First-principles data

α-YAl3 (-1.2% biaxial strain in the (0001) plane) was studied in DFT (r2SCAN) (remark: doubtful), where its strain energy per atom equals 3.046 meV per atom.

Au2CuIn3Sn6 in #156 (-0.8% biaxial strain in the (0001) plane) was studied in DFT-PBEsol, where its a equals 4.332 Å, its lattice parameter c equals 17.88 Å, its density ρ equals 8.651 g/cm³, its average distance from each atom to its closest neighbor equals 2.820 Å, its shortest bond length from In to its first coordination sphere equals 2.721 Å and its first-shell In bond distance (max.) equals 3.377 Å.

Ba2TiO4 in #139 was studied in vdW-DF, where its computed smallest direct gap equals 1.956 eV.

V13Co3 in P4/mmm was studied in DFT (LDA), where its atomic volume equals 12.0 Å³ per atom.

In2AlP3 in #119 was studied in GW (G0W0@PBE), where its computed smallest direct gap equals 1.954 eV.

As measured, CdCl2 (R-3m) has a band gap of 6.4 eV (single crystal, near-normal-incidence reflectance). Within DFT-PBEsol, CdCl2 in Ibam is found to have a computed smallest direct gap of 2.989 eV.

Ce2TiO6 in #164 was studied in DFT-PBE (remark: doubtful), where its hole conductivity effective mass (directional harmonic mean) equals 0.940 m_e.

InPS4 in I-4 (-0.75% biaxial strain in the (100) plane) was studied in DFT-PBEsol, where its strain energy per atom equals 0.386 meV per atom and its avg. in-plane stress (+ = tension) equals -0.347 GPa.

Pb2Zn2SeSTe2 in #156 was studied in WC, where its computed smallest direct gap equals 1.269 eV.

ordered WS0.5Se1.5 in #11 was studied in PET-OMat-S+D3(BJ) (machine-learned potential), where its E_f equals -0.65 eV atom⁻¹.

Ba2CaHf3O9 in #65 was studied in DFT (LDA) (remark: doubtful: it includes the strain energy of another functional's geometry), where its E_f equals -3.84 eV atom⁻¹.

RuGe2 in #64 was studied in DFT-PBEsol, where its atomic volume equals 16.0 Å³ per atom.